* Al8N7As (space group Fmm2): PBEsol (remark: without LO-TO splitting) highest zone-center phonon 711 cm-1
* Ta2Nb7 (space group C2/m), at 2 GPa: r²SCAN (remark: doubtful: the k-mesh, or the interpolation on it, may be too coarse) lattice constant a 13.69 Å, lattice constant b 4.643 Å, lattice constant c 5.419 Å
* TaMnPtRh (space group I-4m2): PBEsol longitudinal speed of sound in a polycrystal 5.075 km/s, transverse speed of sound in a polycrystal 2.797 km/s, elastic Debye temperature 381.7 K
* C8H8Fe2N8O4S2 (space group P-1): rVV10 (remark: doubtful: a label or description may not fit the structure that was computed) lowest optical phonon at the zone centre (negative if imaginary) 24.00 cm⁻¹
* Mn3Pd4 (space group C2/m): BEEF-vdW (remark: not the ground state) magnetic moment 1.9 μB/atom
* AgSnTlS3 (space group Cmcm), +1.6% biaxial strain in the (001) plane: MS-B86bl (remark: doubtful) extinction coefficient at 589 nm 0.616
* YAgCuPb (space group F-43m): r²SCAN volume 21 Å³/atom
* Sn4Ta4TeSe3 (space group I4mm), -2% biaxial strain in the (001) plane: AM05 density of states within about 0.4 eV of the Fermi level 0.518 states/eV per atom
* Mo2Ru (space group I4/mmm): PBEsol reflectance at 589 nm 55.89 %, refractive index at 589 nm 3.374, extinction coefficient at 589 nm 3.386, refractive index at 193 nm 0.779, extinction coefficient at 193 nm 2.907
* Mg3CdHfO6 (space group R3m): PBEsol density of states within about 0.4 eV of the Fermi level 0.291 states/eV per atom
* V6OsCo (space group Pm-3): SevenNet-l3i5 (machine-learned potential) longitudinal speed of sound in a polycrystal 6.148 km/s, transverse speed of sound in a polycrystal 2.701 km/s, elastic Debye temperature 385.1 K
* FeTl5Cd (space group Ama2): SevenNet-l3i5 (machine-learned potential) (remark: doubtful: it relaxed to a cell whose proportions differ from the given one's by over 8%; without LO-TO splitting) highest zone-center phonon 161 cm-1
* ZrTi2N3 (space group I4/mmm), -2.25% uniaxial strain along [110]: BLYP density of states within about 0.2 eV of the Fermi level 0.414 states/eV per atom, uniaxial stress, positive in tension -10.93 GPa
* Nb11W (space group Immm), +1.5% uniaxial strain along [010], other dimensions held: HSE06 calculated band gap 0.0 eV
* B2 indium monotelluride: PBEsol volume 27 Å³/atom [lab value: InTe (Fm-3m): volume 29.22 Å³/atom (diffraction)]
* promethium oxide (space group P-3m1): PBEsol (remark: 4f levels left out) hole mass (harmonic mean over directions) 0.944 m_e
* cubic perovskite RbUO3: r²SCAN (remark: doubtful; without LO-TO splitting) highest zone-center phonon 398 cm-1
* aluminum tetraoxycarbide (space group Cmc2_1), -1% biaxial strain in the (001) plane: PBEsol energy relative to the unstrained cell 1.944 meV/atom, mean in-plane stress, positive in tension -2.439 GPa
* YLuCd2P2O2 (space group P2/m): MACE-MPA-0+D3(BJ) (machine-learned potential) bulk modulus 115 GPa
* AlB2N3 (space group C2/m), at 0.5 GPa: vdW-DF (remark: doubtful) electron effective mass 0.73 m_e
* TaWGe (space group P-62m): PET-OMat-S (machine-learned potential) lowest optical phonon at the zone centre (negative if imaginary) 65.77 cm⁻¹
* GaB3N2P2, two-dimensional structure, -1% uniaxial strain in its plane, at right angles to a shortest lattice vector: r²SCAN calculated smallest direct gap 2.362 eV
* GaBiSe2 (space group R-3m): MACE-MPA-0 (machine-learned potential) shear modulus (Hill average) 16.21 GPa, Young's modulus (Hill average) 42.13 GPa, elastic constant C11 63.26 GPa, elastic constant C12 23.74 GPa, elastic constant C13 28.59 GPa, elastic constant C33 36.75 GPa
* ZnAu2Ga (space group P63/mmc), at 10 GPa: r²SCAN change in volume -6.806 %